SrB2C4 [Amm2] / r²SCAN / V/N: 12 Å³ per atom
FeCr2Se4 [C2/m] / r²SCAN / V/N: 19 Å³ per atom
Rh₂SrB₂ [Fddd, no. 70] / GGA-PBE / V/N: 15 Å³ per atom [lab value: volume = 15.02 Å³/atom (diffraction)]
wurtzite-derived TiZnN₂ / GGA-PBE / V/N: 12 Å³ per atom